BiSbI6 [R3]; HSE06@PBE; theoretical smallest direct gap 2.737 eV
AlBP2 [R3m]; HSEsol; theoretical smallest direct gap 2.305 eV
YAlBN3 [P3m1]; DFT (r2SCAN); theoretical smallest direct gap 2.110 eV
SrPbHf2O6 [P4/mmm]; HSE06@PBE; theoretical smallest direct gap 4.604 eV
InScAl2N4 [P3m1]; hybrid DFT (HSE06); theoretical smallest direct gap 2.679 eV
KSn2AsF2 [P-6m2], P = 2 GPa; revPBE (remark: doubtful: the gap is so narrow that the bands may be crossed or inverted); theoretical smallest direct gap 0.466 eV
OsPAs [Pmn2_1], P = 2 GPa; HSEsol; theoretical smallest direct gap 1.714 eV
strontium selenide (SrSe) [Fm-3m], keeping the SrTe lattice; GLLB-SC; theoretical smallest direct gap 4.652 eV; vs expt.: unstrained SrSe (NaCl structure, Fm-3m): smallest direct gap 4.47 eV (2 K, at X)
Sc2InN3 [P-3m1], keeping the Sc2GaN3 lattice; WC; theoretical smallest direct gap 2.067 eV
ScAl3O6 [P-3m1], at 12 GPa; TPSS; theoretical smallest direct gap 4.633 eV
Ag2WO4 [Fd-3m]; DFT (PBEsol); theoretical smallest direct gap 1.448 eV; vs expt.: band gap 3.21 eV (powder, diffuse reflectance)
ordered Mg0.5Zn0.5Te [P3m1], (0001)-plane biaxial strain: +2.4%; HSE06@PBE; theoretical smallest direct gap 2.034 eV